DFT results

monoclinic RuRbO2 (C2/c, monoclinic), at 1.5 GPa | PBEsol | net moment 0.25 μB/atom
monoclinic GaNiLa2O6 (C2/m, monoclinic), spins antiparallel between neighbouring (001) planes | GAM | net moment 0.00 μB/atom
trigonal ordered MnHgSe0.5Te1.5 (P3m1, trigonal) | PBEsol | net moment 1.23 μB/atom
Rb2KHoF6 (I4/m) | PBEsol | net moment 0.40 μB/atom
hexagonal NpBr3 (P6_3/m, hexagonal), (0001)-plane biaxial strain: +2.4% | PBEsol+U+SOC | net moment 0.91 μB/atom
VCo5Al2 (R-3m) | PBEsol (remark: doubtful: a reported test of magnetic order or of stability may not show what is said of it) | net moment 0.64 μB/atom
orthorhombic Mg2Ni3Pt3 (Pmmm, orthorhombic), in the unit cell of Pt3Ni3Zn2 | HSE06 | net moment 0.34 μB/atom
trigonal Ni3In3Co4 (P3m1, trigonal), in the unit cell of Co4Pd3Ni3 | r2SCAN | net moment 0.86 μB/atom
Mn4GaAl3 (Pmmm), spins alternating (100) planes | PBEsol | net moment 0.00 μB/atom
cubic InCoMn2 (F-43m, cubic), (001)-plane biaxial strain: -1.2% | SOGGA (remark: doubtful) | net moment 0.47 μB/atom; vs measured: unstrained InCoMn2 (F-43m): saturation moment per atom = 0.475 μB (polycrystal, 5 K, SQUID)
orthorhombic MnGeO2 (Cmc2_1, orthorhombic), (010)-plane biaxial strain: -2% | SCAN+rVV10 | net moment 0.00 μB/atom
trigonal RhIrSrO6 (P312, trigonal) | r2SCAN | net moment 0.23 μB/atom
MnScSb2 (P-3m1) | r2SCAN | net moment 1.00 μB/atom
tetragonal PdCo4Si5 (P4/m, tetragonal) | r2SCAN | net moment 0.20 μB/atom
cubic AlFeRu2 (Fm-3m, cubic), two-up, two-down spin sequence | HSE06 | net moment 0.08 μB/atom
orthorhombic Ni5Si (Cmmm, orthorhombic), in the ferromagnetic phase | r2SCAN | net moment 0.29 μB/atom